When unstrained B6O (R-3m) is measured, the volume is 7.37 Å³/atom (diffraction). With MACE-MPA-0 (machine-learned potential), we obtain for B6O (R-3m) (-4.5% uniaxial strain along [0001]) an atomic volume of 7.0 Å³ per atom. In experiments on SrTiO3 (Pm-3m), the electron mass is 1.8 mₑ (roughly, a density-of-states mass, at light doping, below 9 K, from the electronic specific heat, on Nb-doped single crystals). With DFT-r2SCAN, we obtain for cubic SrTiO3 (+0.75% biaxial strain in the (001) plane) an electron effective mass m* of 0.62 m0. As measured, FeB4 (Pnnm) has a = 4.579, b = 5.298, c = 2.999 Å (orthorhombic Pnnm, single crystal X-ray diffraction, on the paper's own axes). Calculations on FeB4 (Pnnm) with DFT-PBE yield a lattice parameter a of 4.523 Å, a b of 5.283 Å, a c lattice constant of 3.003 Å, a theoretical density of 4.585 g/cm3 and a mean nearest-neighbor separation of 1.765 Å. With PET-OMat-S (machine-learned potential), we obtain for WMoCo6 (P-6m2) a shear modulus (VRH average) of 132.0 GPa, an aggregate Young's modulus Y (VRH) of 335.0 GPa, a stiffness matrix element C11 of 433.2 GPa, a stiffness matrix element C12 of 166.0 GPa, a stiffness matrix element C13 of 129.5 GPa and a stiffness matrix element C33 of 460.3 GPa. With DFT-PBEsol, we obtain for NaTaN2 (R-3m) (+4.5% biaxial strain in the (0001) plane, other dimensions held) a lowest zone-center optical phonon frequency (negative if imaginary) of -177.6 cm-1, an average high-frequency dielectric constant of 9.293 and a direction-averaged n(0) of 3.048. With mBJ, we obtain for Li2TaNbO6 (Fm-3m) (at 10 GPa) (remark: doubtful) an electron effective mass m* of 0.52 m0. Calculations on HfZrO4 (R-3m) with DFT-PBE yield an atomic volume of 11.1 Å³ per atom. Calculations on ZrN (P6_3/mmc) (+0.5% uniaxial strain along [0001]) with DFT-PBEsol (remark: without LO-TO splitting) yield a highest-frequency Γ mode without LO–TO splitting of 454 cm-1. With DFT-PBE, we obtain for BaFeCoAs2 (I-4m2) a density of states within about 0.2 eV of the Fermi energy of 0.565 states/eV per atom. With DFT-PBEsol, we obtain for Ru2RhPt (P3m1) (-2.4% uniaxial strain along [1-100]) a lattice parameter a of 2.660 Å, a c lattice constant of 17.57 Å, a theoretical density of 15.19 g/cm3, a mean nearest-neighbor separation of 2.624 Å, a smallest first-neighbour distance of ruthenium of 2.584 Å and a largest Ru–ligand distance in the first coordination shell of 2.744 Å. Calculations on LuGaAl2O6 (R3) (+2.4% biaxial strain in the (10-10) plane, other dimensions held) with DFT-PBE yield a strain-induced change in total energy of 13.37 meV/atom and a mean in-plane stress (negative in compression) of 8.505 GPa. With PW91, we obtain for ScZrVMn (Pmmm) (remark: not the ground state) a net magnetic moment μ of 1.03 μB per atom. In experiments on GeSe (Pnma), the band gap is 1.08 eV (indirect). With GW (G0W0@PBE), we obtain for alpha-GeSe (Pnma) a calculated electronic band gap of 1.12 eV. With DFT-PBEsol, we obtain for TeSO6 (R-3) (at 3 GPa) a lowest zone-center optical phonon frequency (negative if imaginary) of 250.1 cm-1, an average high-frequency dielectric constant of 6.150 and a direction-averaged n(0) of 2.480. Experimentally, GaAs (F-43m) has a band gap of 1.43 eV (bulk). With HSE06@PBE, we obtain for WZ GaAs a calculated minimum direct band gap of 1.119 eV. With DFT-PBEsol, we obtain for Ba2FeNbO6 (P4/mmm) (started as Amm2) a net magnetic moment μ of 0.38 μB per atom.